cadmium hafnate (I4/mcm, no. 140) by r²SCAN -> average volume per atom 12.7 Å³/atom
Ta5Mn4Ir (P4/mmm, no. 123) by GGA-PBEsol -> average volume per atom 14.3 Å³/atom
CuHg2GaSe3S (Cc, no. 9) by r²SCAN -> average volume per atom 24.5 Å³/atom
CoPt7 (I4/mmm, no. 139), +0.8% equibiaxial strain in (001) by SOGGA -> average volume per atom 14.5 Å³/atom
Cd6SnS3Se4 (Cm), -1% biaxial strain in the (001) plane by r²SCAN -> average volume per atom 22.2 Å³/atom
ordered Mg0.2Hg0.8S0.8Se0.2 (Imm2, no. 44) by r²SCAN -> average volume per atom 26.0 Å³/atom
NbNi2CoAl2 (Pmma) by r2SCAN+rVV10 -> average volume per atom 12.3 Å³/atom
kawazulite (Bi2Te2Se), [1-100] axis strained uniaxially by +1.5% by GFN1-xTB (tight binding) -> average volume per atom 28.5 Å³/atom
Sc4PtNi2Al (R-3m, no. 166), -0.5% equibiaxial strain in (0001) by r²SCAN -> average volume per atom 17.1 Å³/atom
NbTiW4CN5 (Pm, no. 6) by r2SCAN+rVV10 -> average volume per atom 10.1 Å³/atom
Si4CGe3 (P3m1, no. 156) by r²SCAN -> average volume per atom 18.5 Å³/atom
InGaBi2 (P-4m2) by DFT-LDA -> average volume per atom 33.3 Å³/atom
NbCo3Si4 (R3, no. 146) by GFN1-xTB (tight binding) -> average volume per atom 12.8 Å³/atom
Ba2IrO4 (I4/mmm), -1% biaxial strain in the (001) plane by HSE -> average volume per atom 14.9 Å³/atom
Ag2TlO4 (I41/a, no. 88) by r²SCAN -> average volume per atom 12.7 Å³/atom
ordered PbMg0.5Hg0.5Te2 (Cmmm, no. 65) by r²SCAN -> average volume per atom 32.1 Å³/atom
AgCo2AlTe4 (I-42m, no. 121) by MACE-MPA-0 (machine-learned potential) (remark: not the ground state) -> average volume per atom 27.8 Å³/atom
Mg2ScTiIr2Zn2 (P-4m2, no. 115) by SevenNet-0 (machine-learned potential) -> average volume per atom 16.2 Å³/atom
Ga3Al5N7Sb (P3m1, no. 156) by vdW-DF2 -> average volume per atom 13.9 Å³/atom
AlB2-type zirconium boride (P6/mmm, no. 191), [0001] axis strained uniaxially by +1% by HSE -> average volume per atom 10.2 Å³/atom [observed: unstrained ZrB2 (P6/mmm): volume 10.18 Å³/atom (diffraction)]
NbGa (Pnma) by HISS -> average volume per atom 16.3 Å³/atom
In7AsSb6 (I-4m2, no. 119) by HSE -> average volume per atom 34.1 Å³/atom
Ti2TaMoGe2 (Pmc21, no. 26) by PET-OMat-S (machine-learned potential) -> average volume per atom 16.5 Å³/atom
iron monosulfide (P-6m2, no. 187), at 12 gigapascals by DFT-LDA (remark: not the ground state; doubtful) -> average volume per atom 11.0 Å³/atom [observed: FeS (P-62c) at ambient pressure: volume 15.10 Å³/atom (diffraction)]
B2SbAs (Cm, no. 8) by GGA-PBEsol -> average volume per atom 15.7 Å³/atom
Co6NiTa2Si2 (P3m1, no. 156) by GGA-PBEsol -> average volume per atom 11.9 Å³/atom
YMgAl4 (F-43m, no. 216) by MACE-MPA-0 (machine-learned potential) -> average volume per atom 19.6 Å³/atom
Ba2NiAl (R3m) by HISS -> average volume per atom 37.6 Å³/atom
Sn3HfSSe7 (Cm, no. 8), [010] axis strained uniaxially by +0.5% by r2SCAN+rVV10 -> average volume per atom 25.9 Å³/atom
SrNi2SiGe (I4mm, no. 107) by MACE-MPA-0 (machine-learned potential) -> average volume per atom 17.5 Å³/atom
Al4N2AsP (P3m1, no. 156), at 10 gigapascals by GGA-PBEsol -> average volume per atom 13.4 Å³/atom
H2Zn2O3 (P-3m1, no. 164) by rev-vdW-DF2 -> average volume per atom 8.8 Å³/atom